Al4 Cu2 Ni1 Pt1 (No. 42) by GGA-PBEsol -> formation energy -0.54 eV/atom
Fe5 Ga1 Ge1 Mn1 (No. 38) by MACE-MPA-0 (machine-learned potential) -> volume 12.1 Å³/atom
Au2SiSe3 (Cmc21) by HSE (remark: doubtful: it relaxed to a cell whose proportions differ from the given one's by over 8%) -> formation energy -0.29 eV/atom
Cr1 F6 V1 (No. 148) by PET-OMat-S (machine-learned potential) -> lowest optical phonon at the zone centre (negative if imaginary) 112.0 cm⁻¹
Hf2 La2 O7 (No. 4), cell parameters taken from La2Ti2O7 by GGA-PBEsol (remark: doubtful: two programs disagree under PBEsol) -> hole mass (harmonic mean over directions) 2.328 m_e
C3H5N9 (P-1), at 3 GPa by rVV10 -> volume 8.5 Å³/atom [measured: C3H5N9 (P-1) at ambient pressure: volume = 9.92 Å³/atom (150 K, diffraction)]
Mg1 Sc2 Se4 (No. 82) by GGA-PBEsol -> formation energy -1.31 eV/atom
Pb2 V1 (No. 180) by r²SCAN+rVV10 (remark: not the ground state) -> magnetic moment 1.05 μB/atom
Ag1 Al6 Co1 Ru2 (No. 38), under an applied pressure of 20 GPa by PET-OMAD-S (machine-learned potential) -> volume 12.3 Å³/atom
LaAgSeSO8 (P3m1), -1.2% biaxial strain in the (0001) plane by r²SCAN -> volume 15.6 Å³/atom
Si1 Te1 (No. 36), Cmc21 symmetry before relaxation by r²SCAN+rVV10 -> lattice constant a 3.842 Å, lattice constant b 14.71 Å, lattice constant c 4.066 Å, density 4.500 g/cm³, mean distance to the nearest neighbour 2.453 Å, shortest distance from Si to another atom 2.368 Å
Ba3 Br14 Sr1 Zn3 (No. 157) by r²SCAN -> electron effective mass 0.36 m_e
Cu1 Hf1 In1 Pd1 (No. 216) by LDA (VWN) -> density of states within about 0.2 eV of the Fermi level 0.395 states/eV per atom, mean Fermi velocity 5.135 10⁵ m/s
Cu5Pt7 (P3m1) by PET-OMat-S (machine-learned potential) -> volume 14.3 Å³/atom
moissanite-6H (SiC), applied [1-100]–[11-20] shear of +2.25% by DFT-LDA -> onset of strong absorption (10 per μm) 4.511 eV, reflectance at 589 nm 22.82 %, refractive index at 589 nm 2.829, extinction coefficient at 589 nm 0.000, refractive index at 193 nm 3.809, extinction coefficient at 193 nm 1.855 [measured: unstrained SiC (6H, P63mc): refractive index = 2.7]
CoNiRu (P3m1) by SevenNet-0 (machine-learned potential) -> lowest optical phonon at the zone centre (negative if imaginary) 77.12 cm⁻¹
Ni5PdIn2 (I4/mmm) by PBEsol+SOC -> density of states within about 0.2 eV of the Fermi level 1.022 states/eV per atom, largest spin moment on one atom 0.297 μB, largest orbital moment on one atom, in size 0.024 μB
Mg1 Pb4 S5 (No. 166) by GGA-PBEsol -> theoretical band gap 0.16 eV
S7 Sn4 Te1 (No. 156), cell parameters taken from W4S7Te by rVV10 -> mean distance to the nearest neighbour 2.596 Å, mean distance from the Sn site to its 6 nearest neighbours 2.631 Å
Pd1 Pt3 Se8 (No. 148), +1.6% isotropic strain within the (0001) plane by r²SCAN -> lattice constant a 8.924 Å, lattice constant c 10.47 Å, density 9.130 g/cm³, mean distance to the nearest neighbour 2.549 Å, shortest distance from Se to its first shell of neighbours 2.532 Å, longest distance from Se to its first shell of neighbours 2.836 Å
Be6 Cd2 S5 Te3 (No. 156) by r²SCAN -> theoretical band gap 0.24 eV
Hf8 In1 (No. 139) by mBEEF (remark: doubtful: it includes the strain energy of another functional's geometry) -> formation energy -0.07 eV/atom
Hg1 Li2 Se4 Si1 (No. 31) by PET-OMAD-S (machine-learned potential) (remark: without LO-TO splitting) -> highest zone-center phonon 436 cm-1
Cl1 Cs3 O4 S1 (No. 215) by r²SCAN+rVV10 -> volume 27.3 Å³/atom
Cu4 Sc1 Ti1 (No. 123) by GGA-PBEsol -> density of states within about 0.2 eV of the Fermi level 0.450 states/eV per atom, spin polarisation near the Fermi level 13.66 %, largest spin moment on one atom 0.192 μB
Cs2CoF5 (P4/mmm) by GGA-PBEsol -> bulk modulus 25 GPa
Al2 Ca2 O5 (No. 71) by DFT-LDA -> electron effective mass 0.50 m_e
Co1 La2 Ni1 Ru2 (No. 12), cell parameters taken from La2IrRu2Ni by optPBE-vdW -> magnetic moment 0.18 μB/atom
Al2 In2 S1 Te3 (No. 156), +2% isotropic strain within the (0001) plane by rev-vdW-DF2 -> energy relative to the unstrained cell 5.483 meV/atom, mean in-plane stress, positive in tension 1.370 GPa
Al3 Cu1 Ru1 (No. 107), applied [110]–[001] shear of +4.5% by GGA-PBEsol -> density of states within about 0.2 eV of the Fermi level 0.272 states/eV per atom, energy relative to the unstrained cell 9.074 meV/atom, shear stress 4.818 GPa
As2 In7 P2 Sb3 (No. 160) by r²SCAN -> lattice constant a 4.415 Å, lattice constant c 75.87 Å, density 5.370 g/cm³, mean distance to the nearest neighbour 2.657 Å
CH4N2Se (No. 26), under an applied pressure of 3 GPa by HSE06+D3 -> lattice constant a 8.313 Å, density 2.574 g/cm³, mean distance to the nearest neighbour 1.158 Å, shortest distance from Se to its first shell of neighbours 1.855 Å, longest distance from Se to its first shell of neighbours 1.856 Å, change in volume -17.50 %